DFT results

| crystal | symmetry | system | method | remark | average volume per atom [Å^3/atom] | measured |
|---|---|---|---|---|---|---|
| tetragonal Al3Cr4Ta | P4/mmm, no. 123 | - | DFT-PBEsol | - | 14 | - |
| monoclinic MnCu4Si2S7 | C2, no. 5 | - | DFT-r2SCAN | - | 18 | - |
| tetragonal In5Zr4Zn | P4/mmm, no. 123 | - | DFT-PBEsol | - | 21 | - |
| hexagonal SbSeCl | P6_3mc, no. 186 | - | HSE06+D3 | - | 29 | - |
| rhombohedral Ge3Sn4 | R3c, no. 161 | - | DFT-PBEsol | - | 25 | - |
| rock-salt HgTe | Fm-3m | - | DFT-r2SCAN | - | 28 | HgTe (F-43m): volume 33.85 Å³/atom (diffraction) |
| monoclinic CdSnSSe | P2/m, no. 10 | -0.8% equibiaxial strain in (001) | DFT-r2SCAN | - | 24 | - |
| HfZrTi2S4Se4 | C2/m | at 4 GPa | HSE06+D3(BJ) | - | 19 | - |
| RbAlP | C2/m | - | DFT (LDA) | - | 24 | - |
| tetragonal NiSbO4 | I4_1md, no. 109 | - | DFT-PBEsol | - | 10 | - |
| rhombohedral SnPb4Se3Te2 | R3m, no. 160 | +0.75% equibiaxial strain in (11-20) | GFN1-xTB (tight binding) | - | 27 | - |
| antifluorite dilithium telluride | - | - | DFT-PBEsol | - | 22 | volume 22.93 Å³/atom (diffraction) |
| triclinic C10Br22 | P-1, no. 2 | - | HSE06+D3(BJ) | doubtful: the cells may differ in a second way, such as a distortion that only some of them made, so their differences needn't come from the stated change | 24 | - |
| trigonal Al2CrNb3B2 | P3m1, no. 156 | - | DFT-PBEsol | - | 14 | - |
| SeOI2 | P21/c | at 1 GPa | r²SCAN+D3(BJ) | - | 29 | - |
| rhombohedral Zn4HgS2Te3 | R3m, no. 160 | - | BEEF-vdW | - | 28 | - |
| tetragonal Ni4Co3 | I4/mmm, no. 139 | pressure: 2 GPa | PET-OMat-S (machine-learned potential) | - | 11 | - |
| IrIn2 | Fddd | -1.5% biaxial strain in the (001) plane | DFT-r2SCAN | - | 20 | - |
| cubic ZnNaCs2F6 | Fm-3m, no. 225 | -1% equibiaxial strain in (111) | r²SCAN+SOC | - | 16 | - |
| Rb2MgCaF6 | Fm-3m | - | DFT-PBEsol | - | 15 | - |
| Ti4CuNi | P4/mmm | at 4 GPa | DFT-PBEsol | - | 14 | - |
| CrAs2Se6 | R3 | - | r²SCAN+rVV10 | - | 26 | - |
| trigonal FeCaTeO6 | P312, no. 149 | parallel spin alignment | DFT-r2SCAN | doubtful: the cell isn't fully relaxed | 12 | - |
| tetragonal CoCaC | P4/nmm, no. 129 | - | DFT-PBEsol | - | 15 | - |